BeLiB (space group P21/m) was studied in r²SCAN, where its mean atomic volume equals 11 Å^3/atom. Within HSE06, Ta2Sr3O8 (space group R-3m) is found to have a formation energy of -3.0 eV per atom. Lu2MnTcO6 (space group P21/c) was studied in r2SCAN+U, where its magnetization M equals 0.2 μB/atom. Within vdW-DF3-opt2, GaScBi2O6 (space group R3) is found to have a theoretical band gap of 3.0 eV. Ruddlesden-Popper Fe2Sr3O6 (space group I4/mmm) was studied in r2SCAN+U, where its highest magnetic moment on any atom equals 3.73 μ_B, its μ0M equals 0.00 T and its energy of the lowest non-ferromagnetic order relative to the ferromagnetic state equals -203 meV per magnetic atom. Within r²SCAN, Ba3Cr2S6 (space group R-3m) is found to have a ρ_calc of 4.18 g/cm3, an energy above the convex hull of competing phases of 103 meV per atom and a cohesive energy (E_coh) of 4.52 eV per atom. Fe2SrO4 (space group Ama2) was studied in r²SCAN, where its mean atomic volume equals 15 Å^3/atom. In experiments on Fe2SrO4 (P21/c), the volume is 14.32 Å³/atom (diffraction). KSb2F7 (space group C2/m) was studied in r²SCAN, where its mean atomic volume equals 17 Å^3/atom. When KSb2F7 (P21/c) is measured, the volume is 16.87 Å³/atom (diffraction). Nb3EuS6 (space group P6322) was studied in r²SCAN, where its formation energy equals -1.6 eV per atom. Ir3GaSe5 (space group Pmn21) was studied in r2SCAN+rVV10, where its ρ_calc equals 10.34 g/cm3 and its cohesive energy (E_coh) equals 4.80 eV per atom. Within rev-vdW-DF2, AuAgBr2Cl2 (space group C2/c) is found to have a magnetization M of 0.0 μB/atom. Ru3Co5P4 (space group Pm) was studied in r²SCAN, where its ρ_calc equals 8.78 g/cm3, its cohesive energy (E_coh) equals 5.14 eV per atom and its total density of states (TDOS) at EF equals 0.463 per eV per atom.